Formula; Symmetry; Case; Method; Result; experimental value
BaTeO2(SO4); P2_1; -; r2SCAN meta-GGA; V/N 15.4 Å3/atom; -
Sc2MoO5; P2_1/c; -; r2SCAN meta-GGA; calculated E_g 0.00 eV; -
CrS; P63/mmc; -; r2SCAN meta-GGA; V/N 16.0 Å3/atom; volume = 14.81 Å³/atom (diffraction)
Ba3RhNb4O15; P4/mbm; -; r2SCAN meta-GGA; "volumetric mass density 5.95 g cm⁻³; energy relative to competing phases 39 meV per atom; cohesive energy per atom 6.30 eV per atom; electronic density of states at the Fermi level N(E_F) 0.03 per eV per atom"; -
SiO2; P2; -; r²SCAN+rVV10; "G 24 GPa; elastic modulus 56 GPa"; "SiO2 (amorphous): Young's modulus = 70 GPa (bulk); SiO2 (quartz, P3121): shear modulus = 29.47 GPa (single crystal, AT-cut plate, thickness-shear mode)"
Ge2As2Te5; P-3m1; start: HSE06; G₀W₀@HSE06 with spin-orbit coupling; "energy margin of the topological classification (G0W0) 0.23 eV; E_inv (G0W0, negative for inverted bands) 0.23 eV"; -
LiNbFeCoP2; P-4m2; -; r2SCAN meta-GGA; "volumetric mass density 5.95 g cm⁻³; cohesive energy per atom 4.72 eV per atom; electronic density of states at the Fermi level N(E_F) 0.395 per eV per atom"; -
Ni2SiO4; Pnma; -; r²SCAN+U; "G 81 GPa; elastic modulus 208 GPa"; shear modulus = 80 GPa (olivine, single crystal, 298 K, isotropic average)
ZrSnS4; P-3m1; -; r²SCAN+rVV10; "volumetric mass density 4.09 g cm⁻³; energy relative to competing phases 0 meV per atom; cohesive energy per atom 4.78 eV per atom"; -
YNiHfN3; Fddd; -; r2SCAN meta-GGA; magnetic moment 0.00 μB per atom; -
AgNbSiS4; P2/m; -; r²SCAN+rVV10; magnetic moment 0.00 μB per atom; -
Sr2CoPdAs2; P-6m2; double counting: fixed, bands: r2scan, kelvin: 600; r²SCAN+DMFT at 600 K with a fixed double counting; spectral weight on magnetic ions normalised to the total at the poorer edge of the DMFT energy gap, assigned 0 if there is no gap or a broad band sets it 0.00 %; -